DFT results

r2SCAN+U with independent particles and r2SCAN+U's gap, where absorption reaches 1 per μm gives Cs2NiO2 (I4/mmm, No. 139) (remark: by direct transitions alone, 0.03 eV above the indirect gap) a photon energy at α = 1 × 10⁴ cm⁻¹ of 2.82 eV.

an independent-particle absorption spectrum (r2SCAN, shifted to HSE06's gap) predicts that CGGG (Ia-3d, No. 230) has a photon energy at α = 1 × 10⁴ cm⁻¹ of 5.26 eV, a Δn(ω→0) in the IPA of 0.000, a polarization anisotropy of the absorption onset of 0.00 eV, a long-wavelength refractive index (IPA) of 1.82, an independent-particle electronic dielectric constant of 3.30 and an α(589 nm) of 0.00 per μm. In the lab, Ca3Ga2Ge3O12 (Ia-3d) shows a refractive index of 1.814 (powder, at 589 nm, grain immersion).

r2SCAN with independent particles and HSE06's gap, where absorption reaches 1 per μm gives Zn2Te3O8 (C2/c) (gap: HSE06, wavelength: 589, thickness: 500) a photon energy at α = 1 × 10⁴ cm⁻¹ of 4.83 eV.

r2SCAN+rVV10 with independent particles and HSE06's gap, where absorption reaches 1 per μm gives γ-In2Se3 (P61) a photon energy at α = 1 × 10⁴ cm⁻¹ of 2.11 eV.